DFT results

Q: What does r2SCAN+rVV10 give for 4H-tin(IV) sulfide (under uniaxial strain of -1.2% in the [11-20] direction)?
A: The calculated band-gap energy is 1.6 eV.
In the lab, unstrained SnS2 (4-layer polytype, P63mc) shows a band gap of 2.22 eV (optical absorption).

Q: What does r2SCAN give for SnSi2Ge3 (space group I-4m2) (remark: doubtful)?
A: The CBM effective mass is 0.22 m₀.

Q: What does optB88-vdW give for Mg$_2$Ga$_2$S$_5$ (space group P-3m1, #164)?
A: The calculated band-gap energy is 1.2 eV.

Task: estimate the RS-DDH result for KHg$_2$AlS$_4$ (space group I222, #23) (pressurized to 1 GPa).
Answer: calculated band-gap energy 2.8 eV